Within r2SCAN meta-GGA, neutral antisite As on the Sb sublattice in ordered HfSb0.5As0.25P0.25 [P-3m1] (32 atoms per supercell, pure elements as reference) is found to have an energy of formation of -0.77 eV.
The (010) surface of In2 Sc3 Se6 [C2/m] (5.8 Å slab) was studied in HSEsol, where its work function Φ equals 5.28 eV.
Within HSEsol, Rh1 Y6 Zn5 [C2/m] is found to have a N(E) within ~0.4 eV of E_F of 0.529 states/eV per atom.
Within r2SCAN meta-GGA, neutral antisite Ru on the Ta sublattice in P1 Ru1 Ta1 [Pnma] (supercell of 24 atoms) is found to have a N(E) within ~0.4 eV of E_F of 0.356 states/eV per atom.
Within r2SCAN meta-GGA, Al1 In2 Mn3 [P2/m] is found to have a lattice constant a of 4.132 angstrom, a unit cell dimension b of 3.949 angstrom, a lattice parameter c of 6.561 angstrom, a ρ_calc of 6.888 g/cm3, a mean NN distance of 2.809 angstrom and an In–neighbour distance averaged over the 12 closest atoms of 2.903 angstrom.
Within N12, neutral antisite Ge on the Se sublattice in ordered GeSe0.5Te0.5 [R3m] (supercell of 28 atoms) is found to have a computed maximum gap around the Fermi energy of 0.332 eV and a computed E_gap (HOMO-LUMO) of 0.000 eV.
Cr1 K1 O6 Os1 [P312] was studied in DFT (PBEsol) (remark: not the ground state; doubtful), where its compression modulus equals 56 GPa.
As measured, undoped Mg2CoH5 (P4/nmm) has a band gap of 2.0 eV (empty Mg p-states to valence band edge, X-ray absorption and emission). Within HSE06 hybrid DFT, Ir replacing Co in tetragonal Mg2CoH5 (1/8 substitution) is found to have a computed maximum gap around the Fermi energy of 1.297 eV and a computed E_gap (HOMO-LUMO) of 1.297 eV.
Within DFT (PBEsol), a (001)-oriented film of Fe2 Ni6 Pd1 (≈7-Å-thick layer with the outermost Ni substituted by Mn, indices in the ordered crystal's lattice basis) is found to have a N(E) within ~0.2 eV of E_F of 0.767 states/eV per atom, a spin polarization near E_F of -42.93 % and a largest atomic spin magnetic moment of 3.867 Bohr magnetons.
Al1 Ga2 Li3 O6 [Cm] was studied in HSE06 hybrid DFT, where its ΔH_f equals -2.12 eV per atom.
Within rev-vdW-DF2, the (110) surface of Al2 La3 Mg1 [P4/mmm] (10.6 Å slab) is found to have a work function Φ of 3.12 eV.
Within DFT-LDA, P substituting for Ge (site 2 of 6) in Ge6Si5C [Pm] (1 in 12) is found to have a N(E) within ~0.4 eV of E_F of 0.147 states/eV per atom.
Within EAM (force field), the (100) surface of Ag1 Cu2 Mg1 [I-4m2] (3.8 Å slab) is found to have a surface energy per unit area of 0.88 J/m2.
A neutral Zr vacancy in HfZrO4 [I41md] (48-atom cell) was studied in r2SCAN meta-GGA, where its M_tot per cell equals 4 Bohr magnetons and its largest atomic spin magnetic moment equals 0.787 Bohr magnetons.
Al1 La2 O6 Sc1 [R-3] was studied in HSE06+BSE (remark: doubtful), where its binding energy E_b of the lowest-energy direct exciton equals 0.583 eV, its photon energy of the first optically allowed exciton resonance equals 5.640 eV and its n(589 nm) with excitonic effects equals 2.176.
As measured, Cl1 Dy1 O1 (P4/nmm) has an ordered moment of 10.1 μB (tetragonal PbFCl-type, for Dy, 3.5 K, powder neutron diffraction). Within r²SCAN+SOC, Cl1 Dy1 O1 [P4/nmm] is found to have a largest atomic spin magnetic moment of 4.785 Bohr magnetons.